Calculated properties

formula  symmetry  system  functional  remark  result  observed
CsCl-type FeAl  -  -  DFT (LDA)  -  density of states within about 0.2 eV of the Fermi level 1.042 states/eV per atom; mean Fermi velocity 3.280 10⁵ m/s; spin polarisation near the Fermi level -74.13 %; largest spin moment on one atom 0.749 μB  ordered moment = 0 μB (for Fe)
Al$_3$NPSb  No. 156  -  DFT (PBEsol)  doubtful  density of states within about 0.2 eV of the Fermi level 0.217 states/eV per atom; Drude plasma energy (along c) 2.892 eV  -
YCoIn$_5$  No. 123  -  vdW-DF-C09  -  density of states within about 0.2 eV of the Fermi level 0.358 states/eV per atom  -
TiZn$_2$Si  No. 123  -2% (001) biaxial strain  DFT (LDA)  -  density of states within about 0.2 eV of the Fermi level 0.316 states/eV per atom; mean Fermi velocity 6.032 10⁵ m/s; energy relative to the unstrained cell 10.32 meV/atom; mean in-plane stress, positive in tension -6.452 GPa  -
CaCdGe  No. 129  lattice parameters set to CaMgGe values  DFT (r2SCAN)  -  density of states within about 0.2 eV of the Fermi level 0.160 states/eV per atom  -
GdFe2Si2  I4/mmm  -  DFT (PBEsol)  -  density of states within about 0.2 eV of the Fermi level 0.929 states/eV per atom; spin polarisation near the Fermi level 2.72 %; largest spin moment on one atom 6.971 μB  -
α-Ti  No. 194  -2.4% (10$\bar{1}$0) biaxial strain  LDA (VWN)  -  density of states within about 0.2 eV of the Fermi level 1.268 states/eV per atom; mean Fermi velocity 2.510 10⁵ m/s  -
As2EuMg2  P-3m1  -  DFT (r2SCAN)  -  density of states within about 0.2 eV of the Fermi level 0.799 states/eV per atom; spin polarisation near the Fermi level 99.91 %; largest spin moment on one atom 6.913 μB  -
MoZn2Al  P4/mmm  +3% shear strain between [100] and [001]  hybrid DFT (HSE06)  -  density of states within about 0.2 eV of the Fermi level 0.411 states/eV per atom; mean Fermi velocity 4.913 10⁵ m/s; energy relative to the unstrained cell 4.219 meV/atom; shear stress 3.197 GPa  -
CuPt$_7$Ge$_2$  No. 8  -  r2SCAN+rVV10  doubtful  density of states within about 0.2 eV of the Fermi level 0.474 states/eV per atom  -
MoCuAl  No. 129  -  DFT (PBEsol)  -  density of states within about 0.2 eV of the Fermi level 0.395 states/eV per atom; shear modulus (Hill average) 84.61 GPa; Young's modulus (Hill average) 217.7 GPa; elastic constant C11 263.6 GPa; elastic constant C12 113.3 GPa; elastic constant C13 126.7 GPa  -
L12 NbRu$_3$  -  +2% [001] uniaxial strain  DFT (LDA)  -  density of states within about 0.2 eV of the Fermi level 1.062 states/eV per atom; mean Fermi velocity 4.989 10⁵ m/s; energy relative to the unstrained cell 4.471 meV/atom; uniaxial stress, positive in tension 5.253 GPa  -
Zr$_2$VAl$_3$  No. 166  +2.4% [0001] uniaxial strain  DFT (r2SCAN)  -  density of states within about 0.2 eV of the Fermi level 0.728 states/eV per atom; spin polarisation near the Fermi level 2.17 %; largest spin moment on one atom 1.476 μB; energy relative to the unstrained cell 6.320 meV/atom; uniaxial stress, positive in tension 4.682 GPa  -
Fe$_3$Al$_2$Si  No. 164  -  DFT (LDA)  -  density of states within about 0.2 eV of the Fermi level 0.889 states/eV per atom; spin polarisation near the Fermi level -39.68 %; largest spin moment on one atom 0.407 μB  -
SrMgCu  No. 129  -  DFT (LDA)  -  density of states within about 0.2 eV of the Fermi level 0.649 states/eV per atom  -
CdInBiSe  No. 160  -  DFT (LDA)  -  density of states within about 0.2 eV of the Fermi level 0.083 states/eV per atom  -
Sr$_2$LaCu  No. 99  -  mBEEF  -  density of states within about 0.2 eV of the Fermi level 1.151 states/eV per atom  -
MgHfIrIn  F-43m  -  MS0  -  density of states within about 0.2 eV of the Fermi level 0.414 states/eV per atom; mean Fermi velocity 4.023 10⁵ m/s  -
RuAu3  Pm-3m  -  hybrid DFT (HSE06)  doubtful  density of states within about 0.2 eV of the Fermi level 0.863 states/eV per atom  -
CmNi2  Fd-3m  -  DFT (LDA)  not the ground state  density of states within about 0.2 eV of the Fermi level 0.460 states/eV per atom; spin polarisation near the Fermi level -23.99 %; largest spin moment on one atom 6.457 μB  -
Al2C  P-3m1  -  r2SCAN+rVV10  -  density of states within about 0.2 eV of the Fermi level 0.308 states/eV per atom  -
Mo$_6$B$_3$C  No. 38  -1.5% (001) biaxial strain  hybrid DFT (HSE06)  -  density of states within about 0.2 eV of the Fermi level 0.381 states/eV per atom; energy relative to the unstrained cell 6.658 meV/atom; mean in-plane stress, positive in tension -6.082 GPa  -
CoNiAg$_4$  No. 123  -  TM  -  density of states within about 0.2 eV of the Fermi level 0.655 states/eV per atom; spin polarisation near the Fermi level -36.82 %; largest spin moment on one atom 1.900 μB  -
rock-salt ZrN  No. 225  -1.5% (111) biaxial strain  HSEsol  -  density of states within about 0.2 eV of the Fermi level 0.278 states/eV per atom; mean Fermi velocity 11.70 10⁵ m/s  -